Formula & Symmetry & System & Method & Remark & Result & measured \\
\hline
W2MoSi6 & C222 & - & r2SCAN meta-GGA & - & a-axis length 4.582 Å; lattice constant b 7.940 Å; length of lattice vector c 6.602 Å & - \\
trigonal PtPBr & P3m1 & - & PBE+D3(BJ) & - & a-axis length 3.503 Å; length of lattice vector c 5.939 Å & - \\
SiO2 & P1 & Ge substituting for Si (site 1 of 4), 1 in 8 & GGA-PBEsol & doubtful & a-axis length 4.954 Å; length of lattice vector c 7.085 Å; average of the 4 shortest interatomic distances from the doping site 1.745 Å; volumetric strain based on volume per atom 1.128 % & - \\
rhombohedral zinc(II) chloride (ZnCl$_{2}$) & R$\bar{3}$m & - & PBE+D3(BJ) & - & a-axis length 3.553 Å; length of lattice vector c 17.42 Å; D$_{calc}$ 3.565 g/cm³; average nearest-neighbor distance ⟨d$_{NN}$⟩ 2.468 Å; average layer-to-layer distance 5.806 Å & ZnCl2 (phase not stated): density 2.91 g/cm³ \\
orthorhombic ordered Sc$_{0.5}$In$_{0.25}$Al$_{0.25}$N & Pmm2 & substitutional Cd on the Al site, 1 in 4 & r2SCAN meta-GGA & - & a-axis length 3.186 Å; lattice constant b 4.548 Å; length of lattice vector c 6.279 Å; average of the 6 shortest interatomic distances from the doping site 2.385 Å; volumetric strain based on volume per atom 2.790 % & - \\
monoclinic ordered W$_{0.25}$Mo$_{0.75}$S$_{0.25}$Te$_{1.75}$ & Pm & substitutional Cl on the S site, 1 in 4 & PBE+D3(BJ) & - & a-axis length 6.288 Å; lattice constant b 3.413 Å; length of lattice vector c 13.46 Å; average of the 3 shortest interatomic distances from the doping site 2.490 Å; volumetric strain based on volume per atom 0.634 % & - \\
molybdenum(IV) sulfide (MoS$_{2}$) & - & atomically thin sheet & GGA-PBE & - & a-axis length 3.183 Å; thickness t measured between outermost atomic centres 3.128 Å & - \\
tetragonal ordered Zr$_{0.5}$Hf$_{0.5}$O$_{2}$ & P$\bar{4}$m2 & substitutional Sc on the Hf site, 1 in 4 & GGA-PBEsol & - & a-axis length 3.590 Å; length of lattice vector c 5.111 Å; average of the 4 shortest interatomic distances from the doping site 2.096 Å; volumetric strain based on volume per atom 0.324 % & - \\
monoclinic Zr$_{2}$TiPdSi$_{4}$ & Pm & substitutional Ge on the Si site (next to 2 Pd, 5 Si, 2 Ti and 3 Zr), 25% Ge & r2SCAN meta-GGA & - & a-axis length 5.332 Å; lattice constant b 3.753 Å; length of lattice vector c 6.644 Å; average of the 12 shortest interatomic distances from the doping site 2.864 Å; volumetric strain based on volume per atom 1.924 % & - \\
trigonal ordered Sn$_{0.25}$Si$_{0.25}$Ge$_{0.5}$ & P3m1 & substitutional In on the Sn site, 1 in 9 & GGA-PBE & - & a-axis length 4.137 Å; length of lattice vector c 6.923 Å; average of the 4 shortest interatomic distances from the doping site 2.612 Å; volumetric strain based on volume per atom -0.285 % & - \\
rhombohedral BeGeAs$_{2}$ & R3m & substitutional Ga on the Be site, 1 in 7 & GGA-PBE & - & a-axis length 3.907 Å; length of lattice vector c 19.07 Å; average of the 4 shortest interatomic distances from the doping site 2.491 Å; volumetric strain based on volume per atom 2.942 % & - \\
cubic LiYCu$_{4}$ & F$\bar{4}$3m & substitutional Fe on the Cu site, 1 in 16 & GGA-PBEsol & - & a-axis length 7.043 Å; average of the 6 shortest interatomic distances from the doping site 2.463 Å; volumetric strain based on volume per atom -0.257 % & - \\
trigonal ordered WS$_{1.5}$Se$_{0.5}$ & P3m1 & substitutional As on the S site (site 2 of 3), 1 in 12 & PBE+D3(BJ) & - & a-axis length 3.198 Å; length of lattice vector c 12.19 Å; average of the 3 shortest interatomic distances from the doping site 2.524 Å; volumetric strain based on volume per atom 0.093 % & - \\
BaCr2As2 & I4/mmm & - & GGA-PBEsol & not the ground state & a-axis length 3.954 Å; length of lattice vector c 13.06 Å & a = 3.967, c = 13.621 Å (Guinier powder XRD) \\
monoclinic KLaSiS$_{4}$ & P2$_{1}$/m & substitutional Cl on the S site (site 3 of 3), 12.5% Cl & r2SCAN meta-GGA & - & a-axis length 6.462 Å; lattice constant b 6.627 Å; length of lattice vector c 8.949 Å; average distance from the impurity site to its closest neighbour 2.904 Å; volumetric strain based on volume per atom 0.807 % & - \\
rhombohedral LiAgTa$_{2}$O$_{6}$ & R3 & substitutional Cd on the Ag site, 1 in 4 & GGA-PBEsol & - & a-axis length 5.357 Å; length of lattice vector c 13.84 Å; average of the 3 shortest interatomic distances from the doping site 2.208 Å; volumetric strain based on volume per atom 0.365 % & - \\
orthorhombic ZrNb$_{2}$CN$_{2}$ & Immm & - & r2SCAN meta-GGA & - & a-axis length 3.195 Å; lattice constant b 4.518 Å; length of lattice vector c 9.503 Å; D$_{calc}$ 7.675 g/cm³; average nearest-neighbor distance ⟨d$_{NN}$⟩ 2.213 Å; minimum interatomic distance 2.164 Å & - \\
δ1-molybdenum mononitride & - & - & GGA-PBE & - & a-axis length 2.873 Å; length of lattice vector c 2.852 Å & a = 2.86, c = 2.804 Å (WC type) \\
trigonal TiSn$_{2}$S$_{6}$ & P$\bar{3}$m1 & substitutional Sb on the Ti site, 1 in 4 & PBE+D3(BJ) & - & a-axis length 3.616 Å; length of lattice vector c 17.15 Å; average of the 6 shortest interatomic distances from the doping site 2.582 Å; volumetric strain based on volume per atom 1.754 % & - \\
tetragonal ordered Hf$_{0.5}$Zr$_{0.5}$SiO$_{4}$ & I$\bar{4}$m2 & - & GGA-PBE & - & a-axis length 6.649 Å; length of lattice vector c 6.018 Å; D$_{calc}$ 5.666 g/cm³; average nearest-neighbor distance ⟨d$_{NN}$⟩ 1.723 Å; mean nearest-neighbour (NN) distance of silicon for a coordination number of 4 1.639 Å & - \\
HfTiC & Cmmm & Ag substituting for Ti, 1 in 8 & r2SCAN meta-GGA & - & a-axis length 7.095 Å; lattice constant b 7.665 Å; length of lattice vector c 3.251 Å; average of the 3 shortest interatomic distances from the doping site 2.260 Å; volumetric strain based on volume per atom 0.384 % & - \\
cubic perovskite BaMoO3 & Pm-3m & N substituting for O, 4.17% N & r2SCAN meta-GGA & - & a-axis length 4.041 Å; average of the 2 shortest interatomic distances from the doping site 1.903 Å; volumetric strain based on volume per atom -0.044 % & - \\
Mo2SBr2 & Cmcm & - & r2SCAN+D3(BJ) & - & a-axis length 17.40 Å; lattice constant b 6.614 Å; length of lattice vector c 11.97 Å & a = 17.27, b = 6.58, c = 11.9 Å (single crystal, 297 K, single-crystal X-ray diffraction, on the paper's own axes) \\
monoclinic ordered HgS$_{0.2}$Se$_{0.4}$Te$_{0.4}$ & Cm & substitutional Bi on the Hg site (next to 3 Se and 1 Te), 1 in 15 & GGA-PBEsol & - & a-axis length 7.702 Å; lattice constant b 4.447 Å; length of lattice vector c 18.25 Å; average of the 4 shortest interatomic distances from the doping site 2.890 Å; volumetric strain based on volume per atom 2.182 % & - \\
orthorhombic LiGe$_{2}$N$_{3}$ & Cmc2$_{1}$ & - & r2SCAN meta-GGA & - & a-axis length 9.541 Å; lattice constant b 5.514 Å; length of lattice vector c 5.046 Å & a = 9.557, b = 5.52, c = 5.049 Å (293 K, powder XRD, on the paper's own axes) \\
alpha-LiAlO2 & R-3m & under +1% of biaxial strain in the (0001) plane ({111} on the underlying cubic axes) & GGA-PBEsol & - & a-axis length 2.831 Å; length of lattice vector c 14.15 Å & unstrained LiAlO2 (R-3m): a = 2.799, c = 14.18 Å \\
trigonal trimagnesium diantimonide (Mg$_{3}$Sb$_{2}$) & P$\bar{3}$m1 & substitutional Ge on the Sb site, 1 in 12 & r2SCAN meta-GGA & - & a-axis length 4.559 Å; length of lattice vector c 7.175 Å; average of the 7 shortest interatomic distances from the doping site 2.742 Å; volumetric strain based on volume per atom -1.307 % & - \\
tetragonal PdPb$_{2}$ & I4/mcm & - & r2SCAN meta-GGA & - & a-axis length 6.946 Å; length of lattice vector c 5.897 Å & a = 6.849, c = 5.833 Å (CuAl2 type, X-ray diffraction) \\
rhombohedral ordered KTa$_{0.5}$Nb$_{0.5}$O$_{3}$ & R3m & substitutional Ti on the Nb site, 1 in 4 & GGA-PBE & - & a-axis length 5.705 Å; length of lattice vector c 14.00 Å; average of the 6 shortest interatomic distances from the doping site 2.034 Å; volumetric strain based on volume per atom -0.620 % & - \\
monoclinic GaAlO$_{3}$ & Cm & substitutional Sn on the Ga site (6-fold site), 25% Sn & GGA-PBEsol & - & a-axis length 12.32 Å; lattice constant b 3.044 Å; length of lattice vector c 5.798 Å; average of the 6 shortest interatomic distances from the doping site 2.161 Å; volumetric strain based on volume per atom 6.171 % & - \\
cubic ordered GaSb$_{0.75}$P$_{0.25}$ & P$\bar{4}$3m & - & GGA-PBE & - & a-axis length 6.037 Å & - \\
rhombohedral CdSiCTe & R3m & substitutional In on the Cd site, 1 in 7 & r2SCAN meta-GGA & - & a-axis length 3.926 Å; length of lattice vector c 20.20 Å; average of the 3 shortest interatomic distances from the doping site 2.231 Å; volumetric strain based on volume per atom -0.159 % & - \\